formula & space group & case & method & remark & result & experimental value \\
\hline
wurtzite GaN & P63mc & (10-10) in-plane biaxial strain of +2.4% & GFN1-xTB (tight binding) & without LO-TO splitting & highest-frequency Γ mode without LO–TO splitting 431 cm^-1 & unstrained GaN (P63mc): highest zone-centre phonon 692 cm⁻¹ (300 K, inelastic x-ray scattering) \\
Mn2ZnS3 & C2/c & - & DFT-PBEsol & not the ground state & volume per atom 15.6 Å3/atom & - \\